Simulation summary

r²SCAN predicts that TaBO4 in I41/a has a mass per unit volume of 8.71 g/cm3, an E_hull (compound itself excluded from the hull) of 208 meV/atom and an energy of cohesion of 6.97 eV per atom. Experimentally, TaBO4 (behierite, I41/amd) has a density of 7.86 g/cm³.
r²SCAN with the gap of HSE06, with independent particles gives ZrRhBi in F-43m (gap: HSE06, wavelength: 365, period: 100, width: 30, height: 150) a film RI at 365 nm of 3.66 and a 365 nm k value of the film of 3.28.
TASK predicts that MgSi5C5 in P3m1 has a computed Eg,dir^TASK − Eg,fund^TASK of 2.05 eV.
isotropic Eliashberg theory in r²SCAN gives Tc4C in R-3m (spin-orbit: if heavy) an isotropic Eliashberg Tc of 6.2 K.
GGA-PBEsol predicts that NbMnB4 in P6/mmm has a phonon-limited resistivity along the most conductive direction at 300 K of 12.16 μΩ-cm, an average phonon-limited current spin polarization of -12 %, an unsigned mean current spin polarisation with phonon scattering alone of 12 % and a largest phonon-limited transport spin polarisation along any direction of 35 %.
Boltzmann equation in PET-MAD, on a structure that the potential relaxed and DFT didn't gives Si5C2N4 in Cmc21 (temperature: 300, grain: 20) a mean LTC in 20 nm grains at 300 K from Boltzmann transport calculations using a machine-learned force field of 18.56 W/m·K.
HSE gives Cu2AgSnP7 in P-1 a computed min. direct gap of 1.09 eV, a mass per unit volume of 4.63 g/cm3 and an E_hull (compound itself excluded from the hull) of 17 meV/atom.
r²SCAN gives ReRu2Al3Ge2 in P-4n2 a mass per unit volume of 8.51 g/cm3, an E_hull (compound itself excluded from the hull) of 210 meV/atom, an energy of cohesion of 5.12 eV per atom and a N(EF) of 0.79 per eV per atom.
r²SCAN+D4 predicts that SiTe in Cmc21 has a r2SCAN Boltzmann-transport lattice thermal conductivity κl along the best-conducting direction at 300 K of 14.19 W/m·K.
HSE predicts that ordered ZnAs0.5P0.5 in Pca21 has a volume per atom of 18.5 Å^3/atom.
r²SCAN+U predicts that Ti2V3O10 in Pmn21 has a lowest zone-center optical phonon frequency of 84 cm^-1.
r²SCAN+rVV10 gives ZrNb2WO4(AsO4)4 in P4 a net spin moment of 0.00 Bohr magnetons per atom.
HSE predicts that LiCu2VSe4 in P-42m has a computed min. direct gap of 1.79 eV, a mass per unit volume of 4.22 g/cm3 and an E_hull (compound itself excluded from the hull) of 25 meV/atom.
r²SCAN gives Cu3Sn4 in R-3m a r2SCAN square-wire resistivity ρ (w = 8 nm, T = 300 K) of 22.6 μΩ-cm.
r²SCAN gives IrGaSi6 in R-3m a K0 of 106 GPa.
r²SCANh predicts that Zn2Sn3O8 in C2/m has an ε∞ of 3.74, a lowest zone-center optical phonon frequency of 85 cm^-1 and a wavenumber of the highest vibrational mode at the Brillouin zone center with TO–LO splitting of 688 cm^-1.
HSE06, with r²SCAN's spin-orbit correction predicts that Sb2TeO8 in P21/c (wavelength: 266, thickness: 1200, diameter: 40, bias: 3, gap: HSE06, bands: semilocal) has a computed band gap energy Eg of the photodiode material of 2.46 eV.
r²SCAN gives ZnAl3ZrN5 in R3m a formation energy per atom of -1.40 eV per atom.
r²SCAN predicts that Ba2La2Nd2Mg3HfTa2O18 in P-3 has a mass per unit volume of 7.42 g/cm3 and an E_hull (compound itself excluded from the hull) of 15 meV/atom.
r²SCAN predicts that Hf3Al4C6 in R-3m has a formation energy per atom of -0.61 eV per atom.
HSE predicts that GaSi2Se in P-3m1 has a computed min. direct gap of 1.58 eV.
r²SCAN+rVV10 gives Al6Sb4Te3 in Imm2 (temperature: 300) a r2SCAN Boltzmann-transport lattice thermal conductivity κl along the best-conducting direction at 300 K of 10.05 W/m·K, an isotope-pure κph at T = 300 K, averaged over directions (BTE, r2SCAN) of 5.47 W/m·K, a τ_4ph⁻¹/τ_tot⁻¹ for heat-carrying modes (r2SCAN-BTE, T = 300 K) of 14.7 %, a phonon mean free path at which the normalized cumulative κL reaches 0.5 (BTE with r2SCAN, T = 300 K) of 41.7 nm, a lattice contribution to the thermal conductivity along a at 300 K (Boltzmann transport, r2SCAN functional) of 10.05 W/m·K and a κL along b at 300 K (r2SCAN, phonon BTE) of 3.58 W/m·K.
r²SCAN predicts that double perovskite Bi2FeCrO6 has a mass per unit volume of 8.47 g/cm3 and an energy of cohesion of 4.61 eV per atom.
r²SCAN+rVV10 with the gap of HSE06, with independent particles gives ordered Sn0.2Ge0.8Se in Pnma a 365 nm k value of the film of 1.99 and a film RI at 365 nm of 3.97.
r²SCAN predicts that Ti4Ta4Fe15Si9 in F-43m has a net spin moment of 0.03 Bohr magnetons per atom.
r²SCAN gives SnO in P213 a net spin moment of 0.00 Bohr magnetons per atom.
r²SCAN predicts that a (110)-oriented Ag2Cd2GaAsSe6 surface in Cm has a surface energy per unit area of 0.32 J m-2.
r²SCAN+rVV10 predicts that PdBi2 in P4/mmm has a formation energy per atom of -0.12 eV per atom.
GGA-PBEsol predicts that Zr2CS MAX phase has a volume per atom of 15.0 Å^3/atom. Experiment gives it a volume of 15.12 Å³/atom (diffraction).
r²SCAN+rVV10 gives La3Mg2P2Se2 in R-3m a K0 of 75 GPa.
r²SCAN predicts that a (100)-oriented TaAlSi surface in Fdd2 has a surface energy per unit area of 2.21 J m-2.
r²SCAN+rVV10 predicts that TmMgAgSb2 in P3m1 has a K0 of 63 GPa.